DFT results

barium palladium oxide BaPdO3 [P63mc, hexagonal], uniaxially strained by +2.4% along [11-20] / BLYP / mean atomic volume 16.7 Å³ per atom
zirconium zinc tin carbide Zr4ZnSnC2 [P-6m2, hexagonal] / r2SCAN meta-GGA / mean atomic volume 17.6 Å³ per atom
intermetallic ScPt6In [P4/mmm, tetragonal] / BEEF-vdW / mean atomic volume 16.6 Å³ per atom
rock-salt BaO [Fm-3m], +1.5% shear strain between [001] and [110] / DFT (PBEsol) (remark: without LO-TO splitting) / top zone-centre optical mode 79 cm-1; vs experimental value: unstrained BaO (Fm-3m): highest zone-centre phonon 146 cm⁻¹ (infrared TO mode)